DFT (PBEsol) gives ordered Hf0.25Zr0.75S2 [Amm2] an average volume per atom of 19.9 Å^3/atom.
DFT (PBE) gives TaHfO4 [R-3m] (-1.5% strain applied along the [0001] axis) a calculated bandgap energy of 0.00 eV.
DFT (PBEsol) gives ordered Cd0.5Zn0.5SnO3 [R3] a calculated bandgap energy of 1.19 eV.
DFT (PBE) gives Ta3SbO10 [Pm] an average volume per atom of 14.1 Å^3/atom.
DFT (PBE) gives Ba2AlPSe6 [P4/mmm] a density ρ of 5.170 g cm⁻³, a ⟨d_NN⟩ of 2.721 angstrom, a unit-cell parameter a of 5.035 angstrom, a unit-cell parameter c of 10.22 angstrom and a ⟨d⟩ from the P site to its 6 NNs of 2.512 angstrom.
r²SCAN+D3(BJ) gives GaB5N6 [P-62m] a unit-cell parameter a of 4.532 angstrom, a unit-cell parameter c of 6.451 angstrom, a density ρ of 3.007 g cm⁻³, a ⟨d_NN⟩ of 1.487 angstrom, a shortest bond length from Ga to its first coordination sphere of 1.757 angstrom and a maximum distance from Ga to its first-shell neighbors of 1.757 angstrom.
PW91 gives In3GaAl2Sb6 [P-4m2] (+2% biaxial strain in the (001) plane, other dimensions held) (remark: doubtful: the gap is so narrow that the bands may be crossed or inverted) a calculated smallest direct gap of 0.039 eV.
MEAM (force field) gives Ni2CoMn [Pmmm] (+1% strain applied along the [100] axis) an energy difference ΔE with respect to the unstrained lattice of 0.699 meV atom⁻¹ and a σ_uniaxial (tensile > 0) of 1.949 GPa.
DFT (PBE) gives a freestanding sheet of VSSe (in the MoSSe lattice) a net magnetic moment μ of 0.30 μ_B/atom.
PW91 predicts that Cu2HfSrSb4 [P4mm] (pressure: 4 GPa) has an average volume per atom of 22.3 Å^3/atom.
HSE06@PBE predicts that TaMo2ReS8 [Pmm2] (-1% biaxial strain in the (010) plane) has a calculated bandgap energy of 1.04 eV.
r2SCAN meta-GGA gives TaLuO4 [P-4m2] (pressure: 6 GPa) an average volume per atom of 10.7 Å^3/atom. Measurements on TaLuO4 (P2/c) at ambient pressure find a volume of 11.92 Å³/atom (diffraction).
HSE06 hybrid DFT predicts that a freestanding sheet of ordered In0.5Ga0.5Te has an ionization energy of 5.78 eV.
DFT (PBE) predicts that ScCu2AlO4 [C2/m] (+1.5% biaxial strain in the (001) plane) has a calculated bandgap energy of 1.98 eV.
DFT (PBE) predicts that PbCaTe2 [P4/mmm] (remark: doubtful) has a direction-averaged hole mass m_h (harmonic mean) of 0.145 m0.
r²SCAN+rVV10 predicts that InGa3P3As [P3m1] has a calculated bandgap energy of 1.06 eV.